Simulation summary

rev-vdW-DF2 gives ZrN [P6_3/mmc] (-1% [0001] uniaxial strain) a calculated band gap of 0.00 eV. As measured, unstrained ZrN (NaCl type, Fm-3m) has a band gap of 0 eV (a metal, no gap).

PBE predicts that CuAl2 [C2/m] ((001) biaxial strain, ε = +1%) has a volume of 14.8 Å³/atom. Experiment gives unstrained CuAl2 (I4/mcm) a volume of 14.96 Å³/atom (diffraction).

PBE gives Ta2NbHf2C5 [Imm2] a density of states within about 0.2 eV of the Fermi level of 0.313 states/eV per atom.

PBE gives SbVBi2I2 [P-6m2] a density of states within about 0.2 eV of the Fermi level of 0.778 states/eV per atom, a spin polarisation near the Fermi level of -5.91 % and a largest spin moment on one atom of 2.744 μB.